Simulation summary

compound & space group & case & functional & remark & result & measured \\
\hline
beta-AgMgSb & P4/nmm & - & GGA-PBEsol & - & density of states within about 0.2 eV of the Fermi level 0.143 states/eV per atom & - \\
PdTe₂ & P3̄m1 & +1% strain applied along the [112̄0] axis & r²SCAN & without LO-TO splitting & highest zone-center phonon 178 cm-1 & - \\
Mg2NbPd3 & P4/mmm & -1% biaxial strain in the (100) plane & r²SCAN & - & calculated band gap 0.00 eV & - \\
As₅Ca₅P₃ & Cm & - & r²SCAN & - & hole mass (harmonic mean over directions) 0.606 m_e; highest zone-centre vibration of the computed cell 456.2 cm⁻¹; energy of mixing from Ca5P8 and Ca5As8 in the C2/m structure -16.79 meV/atom & - \\
Cd4Hg2STe5 & P3m1 & -2% biaxial strain in the (0001) plane & PET-OMAD-S (machine-learned potential) & without LO-TO splitting & highest zone-center phonon 265 cm-1 & - \\
AgGaHg₂Te₄ & I4̄2m & biaxially strained by -2.4% in the (001) plane & HSEsol & - & volume 31.2 Å³/atom & - \\
As₂In₂STe₅ & R3m & - & rVV10 & - & formation energy -0.16 eV/atom & - \\
Cd₃Se₃TeZn & P3m1 & - & r²SCAN & - & electron effective mass 0.10 m_e & - \\
Ag₂TeY₂ & Amm2 & - & HSE & - & density of states within about 0.4 eV of the Fermi level 0.712 states/eV per atom & - \\
B₂Ru & Pmmn & biaxially strained by +0.5% in the (100) plane & vdW-DF3-opt1 & - & density of states within about 0.2 eV of the Fermi level 0.211 states/eV per atom; energy relative to the unstrained cell 0.822 meV/atom; mean in-plane stress, positive in tension 3.304 GPa & - \\
AgNi₇ & Fm3̄m & - & OFR2 & - & formation energy 0.15 eV/atom & - \\
CdI2-type HfS₂ & - & under 8 GPa pressure & DFT-LDA & without LO-TO splitting & highest zone-center phonon 374 cm-1 & HfS2 (P-3m1) at ambient pressure: highest zone-centre phonon 336 cm⁻¹ (single crystal, Raman scattering) \\